Compound & Symmetry & Functional & Result & measured \\
\hline
tetragonal KFe$_{2}$F$_{6}$ & P4/mmm, #123 & DFT-r2SCAN & largest atomic moment 3.72 μB; magnetisation 0.00 T; size of the spin polarisation at Fermi level 0.0 %; lead of parallel spins over the best other order -91 meV per magnetic atom & - \\
monoclinic MnWCl$_{5}$ & C2/m, #12 & r2SCAN+U+rVV10 & formation energy -1.3 eV per atom & - \\
Ca3MoO6 & R-3 & r2SCANh & net magnetic moment 0.0 μB per atom & - \\
rhombohedral Li$_{3}$AgS$_{2}$ & R$\bar{3}$c, #167 & DFT-PBE & density 3.06 g/cm³; energy above competing phases 90 meV/atom; cohesive energy 3.20 eV/atom & - \\
La2Ni3As4 & C222 & DFT-r2SCAN & shear modulus 56 GPa & - \\
monoclinic LaPTe & P2$_{1}$/m, #11 & DFT-r2SCAN & formation energy -1.5 eV per atom & - \\
triclinic YB$_{3}$O$_{6}$ & P1, #1 & DFT-r2SCAN & volume 8 Å³ per atom & - \\
Th2Se3S & P-62m & r2SCAN+rVV10 & net magnetic moment 0.0 μB per atom & - \\
rhombohedral MgSc$_{2}$O$_{4}$ & R3m, #160 & DFT-PBE & volume 12 Å³ per atom & - \\
NdAu2In & Fm-3m & r2SCAN+rVV10 & volume 22 Å³ per atom & volume = 21.71 Å³/atom (diffraction) \\
tetragonal AgIn$_{5}$Po$_{8}$ & P$\bar{4}$2m, #111 & r2SCAN+rVV10 & density 7.44 g/cm³; energy above competing phases 6 meV/atom; cohesive energy 2.80 eV/atom; states at Fermi level 0.01 per eV per atom & - \\
monoclinic YTeI & C2/m, #12 & r2SCAN+D4 & density 4.93 g/cm³ & - \\
rhombohedral Ba$_{2}$BiIrO$_{6}$ & R$\bar{3}$, #148 & DFT-PBE & formation energy -1.7 eV per atom & - \\
cubic InBr & Fm$\bar{3}$m, #225 & DFT-PBE & volume 38 Å³ per atom & InBr (Cmcm): volume = 32.67 Å³/atom (diffraction) \\
TcI3 & Pmmn & DFT-r2SCAN & net magnetic moment 0.0 μB per atom & - \\
hexagonal KZnP & P6$_{3}$/mmc, #194 & HSEsol & calculated band gap 1.6 eV & - \\
Na5La6O6Br13 & Cmm2 & DFT-r2SCAN & formation energy -2.5 eV per atom & - \\
rhombohedral Li$_{5}$DyS$_{4}$ & R$\bar{3}$m, #166 & DFT-r2SCAN & formation energy -1.7 eV per atom & - \\
TlYI4 & P4/mmm & DFT-r2SCAN & net magnetic moment 0.0 μB per atom & - \\
orthorhombic EuTcB$_{4}$ & Cmmm, #65 & DFT-r2SCAN & calculated band gap 0.0 eV & - \\
triclinic Cu$_{3}$Mn$_{2}$O$_{3}$F$_{3}$ & P1, #1 & DFT-r2SCAN & volume 13 Å³ per atom & - \\
GdNiBi & F-43m & DFT-HSE06 & calculated band gap 0.4 eV & - \\
CsInO2 & R-3m & r2SCANh & calculated band gap 3.6 eV & - \\
cubic Au$_{2}$Se & Pn$\bar{3}$m, #224 & DFT-PBE & net magnetic moment 0.0 μB per atom & - \\